Ca₃CuPt₃ in Cmcm by GAM → electronic density of states near the Fermi level (within about 0.4 eV) 0.401 states/eV per atom
Hf2O in Pnnm, (010) surface, 8.5 Å film by HSE06 → theoretical E_g 0.00 eV
MgHf3N4 in Pm-3m, neutral N vacancy (next to 6 Hf), 32-atom cell, from the pure elements by PBEsol (remark: doubtful) → formation energy E_f 3.72 eV
CuNi₄Pt₅ in P4/mmm, (110) facet, 5.7 Å thin film by r2SCAN → vacuum work function 5.18 eV
A15 Nb3Ga in Pm-3n by r2SCAN → V/N 17.2 Å³ per atom; vs measured: volume 17.21 Å³/atom (diffraction)
B₈Nb₅Ta in C2 by r2SCAN → electronic density of states near the Fermi level (within about 0.4 eV) 0.281 states/eV per atom, ΔH_mix relative to Ta₃B₄ (Immm) and Nb₃B₄ (Immm) -3.872 meV atom⁻¹
Pt₂Se₅TeZr in Cm, isolated sheet, layer count 1 by optB88-vdW (remark: doubtful) → VBM depth below vacuum 5.24 eV
cubic STO in Pm3̄m by AM05 → K_0 186 GPa; vs measured: bulk modulus 174 GPa
Hf2ZrSe2Te4 in P3m1, neutral Se-on-Zr antisite, 36-atom cell by rVV10 → electronic density of states near the Fermi level (within about 0.4 eV) 0.225 states/eV per atom
Sr5Ca2 in C2/c, (001) surface, 10.6 Å film by SOGGA → vacuum work function 2.54 eV
Au₂Nb in P6/mmm, Sn on the Au site, 1 of 18 replaced by PBEsol → electronic density of states near the Fermi level (within about 0.4 eV) 0.589 states/eV per atom
Ti3FeRh2 in P4/mmm by PET-OMat-S (machine-learned potential) → V/N 14.3 Å³ per atom
Ga₄S₃Te in Cm, As on the Te site, 1 of 4 replaced by HSE06+D3(BJ) → theoretical maximum bandgap in the neighbourhood of the Fermi energy 1.608 eV, theoretical E_gap (HOMO-LUMO) 0.000 eV
Fe₄Ir₅V₄ in I4/m, (100) facet, 4.7 Å thin film by PBEsol (remark: doubtful) → vacuum work function 4.53 eV
Se₄Ti₅ in I4/m, C on the Se site, 1 of 12 replaced by HSE06 → electronic density of states near the Fermi level (within about 0.4 eV) 0.513 states/eV per atom
Pd2Te in I4/mmm by r2SCAN → V/N 17.9 Å³ per atom
La₂PSb₂Sc₂ in I4/mmm by r2SCAN → formation enthalpy -1.29 eV/atom
Mg2PN3 in Cmc21, Au substituting for P, 16.7% Au by PBEsol+SOC (remark: doubtful: the moment doesn't fit the electron count, so bands are partly filled on this k-mesh) → total spin moment m_s of the cell 1.802 μB, max. atomic spin moment m_s 0.400 μB, maximum absolute local orbital moment 0.098 μB
LaRh2CoGa4 in R-3m by HSE06 → theoretical E_g 0.00 eV
MnTe2 in P-3m1, Fe substituting for Mn, 1 in 9 by SCAN+rVV10 → electronic density of states near the Fermi level (within about 0.4 eV) 0.425 states/eV per atom, spin polarization near the Fermi level 39.50 %, total spin moment m_s of the cell 25.57 μB, max. atomic spin moment m_s 3.751 μB
Ge₂HfNi in P4/nmm, (100) facet, 7.6 Å thin film by HISS+SOC → theoretical E_g 0.00 eV
HfNbMnCo in F-43m, (110) surface, 4.3 Å film by SevenNet-0 (machine-learned potential) → surface energy σ 2.04 J m⁻²
Si₁₅Sn in P3m1 by HSE03 → electronic density of states near the Fermi level (within about 0.4 eV) 0.049 states/eV per atom
MgRh₄Sr in F4̄3m, neutral Sr vacancy, 24 atoms per supercell, pure elements as reference by PBEsol → formation energy E_f 2.91 eV
SSe₃Sn₂ in P2/m, isolated sheet, layer count 1 by r2SCAN+D3(BJ) → cleaving energy 0.29 J m⁻²
germanium(II) oxide (GeO), isolated sheet by r2SCAN+rVV10 → CBM depth below vacuum 2.92 eV
AlCu₂ in Cmcm, (001) facet, 10.6 Å thin film by WC → electronic density of states near the Fermi level (within about 0.2 eV) 0.278 states/eV per atom
Au₄Ge₃MgSr₂ in C222, Ga on the Ge site (4-fold site), 1 of 9 replaced by r2SCAN → energy of substitution -0.18 eV
Heusler Co₂FeSi, Rh on the Si site, 1 of 8 replaced by HISS → spin polarization near the Fermi level 35.68 %, max. atomic spin moment m_s 3.385 μB
AlGaSe₄Tl₂ in I4̄2m by PBEsol+D3 → formation enthalpy -0.68 eV/atom
AsBa₃Be₃H₃P₂ in R3 by HSE06 → Debye temperature from elastic wave velocities 401.0 K
InLaOSe₂ in Aem2, (110) facet, 7.9 Å thin film by HSE06 → CBM depth below vacuum 3.59 eV